Simulation summary

GW (G0W0 from PBE) predicts that ZrGeO4 (space group Cmmm) (+3% uniaxial strain along [100]) has a calculated smallest direct gap of 2.909 eV.

HSE06 gives CsCl-type BrRb a calculated smallest direct gap of 5.269 eV. Experiment gives BrRb (rocksalt, Fm-3m) a band gap of 7.4 eV.

r2SCAN+rVV10 gives HfSnCl6 (space group P312) (at 3 GPa) a calculated smallest direct gap of 3.098 eV.

r2SCAN+D3(BJ)-ATM gives wurtzite GaN (space group P63mc) (-0.75% biaxial strain in the (0001) plane) a calculated smallest direct gap of 2.428 eV. When unstrained GaN (P63mc) is measured, the band gap is 3.4 eV (bulk).

HSE06@PBE gives cubic CdLu2S4 (space group No. 227) a calculated smallest direct gap of 2.169 eV. Experimentally, it has a band gap of 2.5 eV (powder, 300 K, optical).

PBEsol+D3(BJ) predicts that Al2AsSb (space group R3m) (+2% biaxial strain in the (11-20) plane) has a calculated smallest direct gap of 0.328 eV.

PBE gives cubic perovskite BaO3Ti (+2% strain along [001], no Poisson relaxation) a calculated smallest direct gap of 1.855 eV. Experiment gives unstrained BaO3Ti (Pm-3m) a band gap of 3.41 eV (thermal gap from high-temperature equilibrium conductivity (above 600 C), conductivity minimum vs PO2).

PBEsol predicts that InGa2AlAs4 (space group Cm) has a calculated smallest direct gap of 0.362 eV.

RPBE predicts that tetragonal HfO6SnSr2 (space group No. 123) (initial space group P4mm) has a calculated smallest direct gap of 3.228 eV.

HSE06 predicts that monoclinic O6Si2Ti (space group No. 5) ((001) biaxial strain, ε = -3%) has a calculated smallest direct gap of 6.143 eV.

r2SCAN predicts that rhombohedral Cu3ScSe3 (space group No. 148) (pressure: 5 GPa) has a calculated smallest direct gap of 1.119 eV.

HSE06@PBE gives rhombohedral ordered AlP0.5Sb0.5 (space group No. 160) (shear strain of +2.4% between the [1-100] and [11-20] directions) a calculated smallest direct gap of 0.854 eV.

GW (G0W0 from PBE) predicts that trigonal CaMg2Sb2 (space group No. 164) has a calculated smallest direct gap of 2.103 eV.

PBEsol gives monoclinic BIn3N4 (space group No. 6) a calculated smallest direct gap of 0.195 eV.

rev-vdW-DF2 gives LiInHf2O6 (space group Pmm2) (at 6 GPa) a calculated smallest direct gap of 2.471 eV.

PBE0@PBE predicts that MgZn3O4 (space group Pm) has a calculated smallest direct gap of 3.694 eV. Experimentally, Mg0.25Zn0.75O (alloy, wurtzite, P63mc) has a band gap of 3.8 eV (film, 300 K, optical absorption).

revPBE gives anatase-type O2Zr a calculated smallest direct gap of 4.112 eV. In the lab, O2Zr (monoclinic, P21/c) shows a smallest direct gap of 5.3 eV (electron energy loss spectroscopy).

PBE predicts that cubic CsI6RbSn (space group No. 216) (+2.25% strain along [111], no Poisson relaxation) has a calculated smallest direct gap of 0.175 eV.

PBEsol predicts that tetragonal GeO4Ti (space group No. 115) has a calculated smallest direct gap of 2.045 eV.

HSE06 predicts that cubic BaCaO6TiZr (space group No. 216) has a calculated smallest direct gap of 3.893 eV.

PBEsol predicts that TiSiO4 (space group Cmmm) has a calculated smallest direct gap of 1.045 eV.

HSE06@PBE predicts that trigonal S5SeSn3 (space group No. 156) has a calculated smallest direct gap of 1.946 eV.

HSE06@PBE gives cubic F12Mg4NaRb3 (space group No. 229) ((111) biaxial strain, ε = +2.25%) a calculated smallest direct gap of 8.631 eV.

HSE06@PBE gives rhombohedral BGaN2 (space group No. 160) (pressure: 20 GPa) a calculated smallest direct gap of 5.199 eV.

HSE06@PBE predicts that cubic AgCl6GaK2 (space group No. 225) ((111) biaxial strain, ε = -1%) has a calculated smallest direct gap of 2.041 eV.

rSCAN gives hexagonal ordered Ga0.5Al0.5N (space group No. 187) a calculated smallest direct gap of 2.339 eV.

GLLB-SC predicts that monoclinic Al2GaInO6 (space group No. 8) has a calculated smallest direct gap of 5.163 eV.

GW (G0W0 from PBE) predicts that trigonal CdSSe2Zn2 (space group No. 156) (pressure: 0.5 GPa) has a calculated smallest direct gap of 1.977 eV.

r2SCAN+rVV10 gives tetragonal ordered Mg0.5Cd0.5Te (space group No. 122) a calculated smallest direct gap of 2.128 eV.

PBE0@PBE predicts that tetragonal O8PbSiZr2 (space group No. 119) ([001] axis strained uniaxially by +2.4%) has a calculated smallest direct gap of 4.553 eV.

WC gives tetragonal ordered Ge0.5Si0.5O2 (space group No. 113) a calculated smallest direct gap of 2.944 eV.

PBEsol predicts that In4P3As (space group Amm2) (+1% uniaxial strain along [001]) has a calculated smallest direct gap of 0.229 eV.